ScFeGa3 (space group Pm-3m, no. 221) | r2SCAN | volume 15.6 Å³/atom
Y2Ni2Au (space group Cmmm, no. 65) | r2SCAN | volume 19.0 Å³/atom
Nd4Mg3Os2 (space group P2/m, no. 10) | r2SCAN | volume 26.9 Å³/atom
Ga2BiTe (space group I41/amd, no. 141) | r2SCAN+rVV10 | volume 25.2 Å³/atom
Ag4SbSe5 (space group I4/m) | r2SCAN | volume 21.7 Å³/atom
Hf2Ga2Al (space group Fdd2, no. 43) | r2SCAN | volume 17.5 Å³/atom
Cu16Zn8Sn7ReS32 (space group I-4, no. 82) | r2SCAN | volume 19.6 Å³/atom
Bi2O2(SO4) (space group C2/c, no. 15) | r2SCAN | volume 13.1 Å³/atom
Tb4Pb2C (space group I4/mmm, no. 139) | r2SCAN | volume 26.8 Å³/atom
K2Ta4O11 (space group R-3c) | r2SCAN | volume 12.4 Å³/atom
CsLa3O5 (space group Pnma, no. 62) | r2SCAN | volume 21.3 Å³/atom
Mg28HgCd2ZnO32 (space group I4/mmm, no. 139) | r2SCANh | volume 9.7 Å³/atom
Ni2Mo3O8 (space group P63mc, no. 186) | HSE06 | volume 10.8 Å³/atom
SrHfO3 (space group R-3) | r2SCAN | volume 14.8 Å³/atom
afwillite (Ca3Si2O6(OH)2·2H2O) | r2SCAN | volume 10.2 Å³/atom; vs measured: volume 10.23 Å³/atom (diffraction)
Ag2PbHgSe3S (space group Cm) | r2SCAN+rVV10 | volume 27.5 Å³/atom
Mg7Sb10O18Br8 (space group P-1) | r2SCAN+U+rVV10 | volume 18.8 Å³/atom
V2Mo2O11 (space group P21/m, no. 11) | r2SCAN+U | volume 13.2 Å³/atom
Sb3O4F (space group P2/c, no. 13) | r2SCAN+rVV10 | volume 15.9 Å³/atom
Hf5CuSb3 (space group P63/mcm, no. 193) | r2SCAN | volume 20.1 Å³/atom
Ni5Si2 (space group Cccm, no. 66) | r2SCAN | volume 10.8 Å³/atom
Sc3CuN (space group Imma, no. 74) | r2SCAN | volume 16.3 Å³/atom
Ba5Bi2O2 (space group Pnma, no. 62) | r2SCANh | volume 36.0 Å³/atom
Zn8RhTi7N16 (space group P1, no. 1) | r2SCAN | volume 12.0 Å³/atom